Nb4As2O [P-6m2, hexagonal], using the Nb4P2O cell parameters; WC; calculated band gap: 0.00 eV
MnPd3B2C2 [P-6m2]; GGA-PBEsol; DOS within ~0.2 eV of E_F: 0.349 states/eV per atom; spin polarization around the Fermi energy: 8.96 %; largest on-site spin moment: 1.799 Bohr magnetons
Nb4V2C3N3 [P3m1, trigonal]; GGA-PBE (remark: doubtful: it includes the strain energy of another functional's geometry); enthalpy of formation: -0.76 eV atom⁻¹
ordered ScTe0.5Se0.5 [P3m1, trigonal], uniaxially strained by -2.25% along [1-100], zero transverse strain; PBE+D3(BJ); mean distance to the closest neighbouring atom: 2.744 Å; smallest first-neighbour distance of tellurium: 2.782 Å; longest center-to-vertex distance in the Te coordination polyhedron: 2.906 Å
Co3PtSi4 [R3, rhombohedral]; GFN1-xTB (tight binding); isotropic shear modulus μ (Hill approximation): 49.89 GPa; Hill-averaged Young's modulus: 134.4 GPa; C11: 222.0 GPa; C12: 124.1 GPa; C13: 110.6 GPa; C33: 186.7 GPa
Li3Fe3PtO8 [R-3m, rhombohedral]; PET-OMat-S (machine-learned potential) (remark: not the ground state); incompressibility: 101 GPa
beta-GaSe, sheared by +3.38% between the [1-100] and [0001] axes; HSE06@PBE; calculated band gap: 1.59 eV; vs measured: unstrained GaSe (P63/mmc): band gap 2.0 eV
TaMoW2 [P2/m]; GGA-PBEsol; enthalpy of formation: -0.09 eV atom⁻¹
Ni2CsSe2 [I4/mmm, tetragonal]; GGA-PBE; mass per unit volume: 5.781 g/cm³; mean distance to the closest neighbouring atom: 2.648 Å; cell parameter a: 4.038 Å; unit cell dimension c: 14.39 Å; average distance from the Cs site to its 8 nearest neighbors: 3.675 Å; vs measured: a = 3.988, c = 14.419 Å (powder X-ray diffraction)
rutile GeO2 [P42/mnm, tetragonal]; SevenNet-l3i5 (machine-learned potential); energy relative to the P41212 phase: 7.75 meV atom⁻¹
ordered FeSn0.25Si0.75 [R3, rhombohedral]; GGA-PBEsol; average volume per atom: 12.1 Å3/atom
CrNbN2 [R-3m], at 15 GPa; r²SCAN (remark: doubtful: it relaxed to a cell whose proportions differ from the given one's by over 8%); magnetic moment: 0.58 μB/atom
WSiC2 [P3m1]; GGA-PBEsol; cell parameter a: 3.093 Å; unit cell dimension c: 11.08 Å; mass per unit volume: 8.537 g/cm³; mean distance to the closest neighbouring atom: 1.934 Å; smallest first-neighbour distance of carbon: 1.885 Å; longest center-to-vertex distance in the C coordination polyhedron: 2.094 Å
Si3TiO8 [Cmmm, orthorhombic]; SevenNet-0 (machine-learned potential); enthalpy of formation: -2.06 eV atom⁻¹
fluorite CaF2, at 2.5 GPa; LDA; calculated band gap: 7.23 eV; vs measured: CaF2 (Fm-3m) at ambient pressure: band gap 12.1 eV (bulk)
pyrite-type SnO2 [Pa-3, cubic]; rigid-ion Morse (force field); average volume per atom: 11.1 Å3/atom; vs measured: SnO2 (P42/mnm): volume 11.92 Å³/atom (diffraction)
WTeMo2O12 [Cm]; GGA-PBEsol; smallest first-neighbour distance of tungsten: 1.794 Å; longest center-to-vertex distance in the W coordination polyhedron: 2.087 Å
CoPt2Ni [Pmm2]; GGA-PBE; magnetic moment: 0.82 μB/atom
Hf2ZrC3 [C2/m]; r²SCAN; mass per unit volume: 10.59 g/cm³; mean distance to the closest neighbouring atom: 2.325 Å
Co3Cu [I4/mmm, tetragonal], (110)-plane biaxial strain: +0.8%; GGA-PBEsol; average volume per atom: 10.8 Å3/atom
In2Al3NAs4 [Cm, monoclinic]; PBE+D3(BJ); calculated band gap: 0.00 eV
Li4NiPdAs4 [C2/m], -0.5% biaxial strain in the (001) plane; LDA; DOS within ~0.2 eV of E_F: 0.203 states/eV per atom; energy difference ΔE with respect to the unstrained lattice: 0.342 meV atom⁻¹; direction-averaged in-plane stress σ_ip (positive for tension): -0.660 GPa
RbYCuN2 [P-4m2, tetragonal]; GGA-PBE; DOS within ~0.2 eV of E_F: 0.192 states/eV per atom; spin polarization around the Fermi energy: 33.92 %; largest on-site spin moment: 0.328 Bohr magnetons
marcasite-type FeSe2 [Pnnm, orthorhombic]; GGA-PBE (remark: doubtful); average volume per atom: 16.6 Å3/atom; vs measured: volume 16.48 Å³/atom (50 K, diffraction)